Computed values

K3SmAs2S8 (C2/c), on the r2SCAN+rVV10 structure by r2SCAN0 (remark: 4f levels left out) => computed direct band gap 3.81 eV; vs experiment: band gap 2.2 eV (UV/vis/NIR spectroscopy)
CuSe3Br (Pmna) by revPBE (remark: it relaxed far from the starting structure) => V/N 30.7 Å^3/atom; vs experiment: volume 24.80 Å³/atom (diffraction)
AuITe (P2_1/c, no. 14) by B3LYP (remark: it relaxed far from the starting structure) => computed band gap 2.08 eV; vs experiment: optical gap 0.9 eV (approximate value, spectral reflectance)
α-Bi2O3 (P21/c) by HSE06+D3 => θD 253 K; vs experiment: Debye temperature 316 K (α)